Simulation summary

Experimentally, unstrained WMgO4 (P2/c) has a volume of 11.00 Å³/atom (diffraction). wolframite-type WMgO4 (P2/c) (-1.5% uniaxial strain along [010]) was studied in SCAN, where its average volume per atom equals 11 A^3/atom. Within HSE06+D3(BJ), MoWFe2S8 (Imm2) is found to have a maximum local spin moment of 2.501 μ_B. Within HSE, Fe3Si2 (R-3m) is found to have a total magnetic moment per atom of 1.4 Bohr magnetons per atom. Ni3AlS4 (I-42m) was studied in MACE-MPA-0 (machine-learned potential), where its ΔE_f equals -0.5 eV/atom. PtTaSi (Pnma) (-0.75% biaxial strain in the (001) plane) was studied in r²SCAN, where its computed band gap equals 0.0 eV. Within r²SCAN+rVV10, SnHf2SSe5 (P3m1) (+1% biaxial strain in the (0001) plane) is found to have a m_e* of 0.46 m_e. In experiments on AgC5N6H3 (P21/c), the volume is 10.72 Å³/atom (273 K, diffraction). Within r²SCAN+rVV10+SOC, AgC5N6H3 (P21/c) is found to have an average volume per atom of 10 A^3/atom. Within PET-OMAD-S+D3(BJ) (machine-learned potential), C10H4N2S2 (P-1) is found to have a lowest zone-center optical phonon frequency (negative if imaginary) of 67.35 cm-1. AsS (C2/c) (at 1.5 GPa) was studied in LDA, where its harmonic mean of the directional hole effective masses equals 0.500 m_e. 3R-TaSe2 (R3m) (at 2 GPa) was studied in rVV10, where its near-Fermi-level density of states (DOS, window half-width ≈ 0.2 eV) equals 0.832 states/eV per atom and its mean magnitude of the group velocity on the Fermi surface equals 2.625 10⁵ m/s. MoCrPAs3 (Cm) was studied in r²SCAN, where its average distance from the Cr site to its 8 nearest neighbors equals 2.534 Å. Within SevenNet-0 (machine-learned potential), Ga4Nb3 (Immm) is found to have an average volume per atom of 17 A^3/atom. RbCdSbCl6 (P312) was studied in ωB97X, where its computed smallest valence-to-conduction band gap at the same k-point equals 8.811 eV. CBr2Se4 (Pna21) was studied in r²SCAN+rVV10, where its m_e* equals 0.50 m_e. Hf2La2O7 (C2/m) was studied in CHGNet 0.3.0 (machine-learned potential), where its average volume per atom equals 18 A^3/atom. CoAl2Ru2 (R3m) (on the lattice of Ru2Rh2Co) was studied in BEEF-vdW, where its near-Fermi-level density of states (DOS, window half-width ≈ 0.2 eV) equals 0.917 states/eV per atom, its DOS spin polarization near E_F equals -3.26 % and its maximum local spin moment equals 0.858 μ_B. CdLi4N2 (C2/m) (-1.2% biaxial strain in the (0001) plane) was studied in HSE06+BSE, where its median photon energy of the optical transitions equals 4.145 eV. Within M05, C6H16I2N2Pd (C2/c) (at 3 GPa) is found to have a computed band gap of 3.5 eV. SnIn2S (Cm) was studied in GGA-PBEsol, where its average volume per atom equals 31 A^3/atom. Experiment gives C22H12S4 (P-1) at ambient pressure a volume of 10.92 Å³/atom (93 K, diffraction). C22H12S4 (P-1) (at 2 GPa) was studied in PET-MAD-S 1.6+D3(BJ) (machine-learned potential), where its average volume per atom equals 10 A^3/atom. TaMoSe4 (C2/m) (on the lattice of ZrTaSe4) was studied in r²SCAN+rVV10, where its average nearest-neighbor distance ⟨d_NN⟩ equals 2.605 Å and its average distance from the Mo site to its 6 nearest neighbors equals 2.604 Å. GdAgIn (P-62m) was studied in PBEsol+SOC, where its computed band gap equals 0.0 eV. In the lab, unstrained PtCr (CuAu (L1_0) type, P4/mmm) shows an ordered moment of 2.24 μB (for Cr, 298 K, neutron diffraction). PtCr (P4/mmm) (-1% uniaxial strain along [001]) was studied in r²SCAN+SOC, where its near-Fermi-level density of states (DOS, window half-width ≈ 0.4 eV) equals 0.923 states/eV per atom, its maximum local spin moment equals 2.669 μ_B and its maximum on-site orbital magnetic moment (absolute value) equals 0.027 μ_B. Within r²SCAN, AlLuH6 (R-3m) (at 4 GPa) is found to have an average volume per atom of 8 A^3/atom. C24H20Si (P-421c) (-1% biaxial strain in the (110) plane) was studied in r²SCAN+D3(BJ)-ATM, where its m_e* equals 1.84 m_e. Within r²SCAN, Sb2CuCS2 (P3m1) is found to have an average volume per atom of 19 A^3/atom. Hg3PbSSe3 (P3m1) (-3% biaxial strain in the (0001) plane) was studied in vdW-DF3-opt2, where its average volume per atom equals 30 A^3/atom. Within GGA-PBEsol, Pb2CaTe3 (Immm) is found to have a ΔE_f of -0.8 eV/atom. Within GGA-PBEsol, W2GePt3 (Cm) is found to have a ΔE_f of -0.1 eV/atom. Ni6CoFe (P4/mmm) was studied in r²SCAN, where its near-Fermi-level density of states (DOS, window half-width ≈ 0.2 eV) equals 0.934 states/eV per atom, its DOS spin polarization near E_F equals -70.63 %, its G_H equals 101.9 GPa, its aggregate Young's modulus Y (VRH) equals 264.0 GPa, its elastic modulus C11 equals 374.9 GPa and its elastic modulus C12 equals 96.91 GPa. Measurements on unstrained WO3 (P21/c) find an electron mass of 0.9 m_e (298 K, approximate value). WO3 (P4/nmm) (+6.75% shear strain between [100] and [001]) was studied in HSE (remark: doubtful), where its m_e* equals 0.28 m_e. MnBAsO (Pmc21) (at 6 GPa) was studied in GGA-PBEsol, where its distance from boron to the furthest atom in its first coordination sphere equals 1.379 Å and its (V − V_0)/V_0 equals -8.358 %.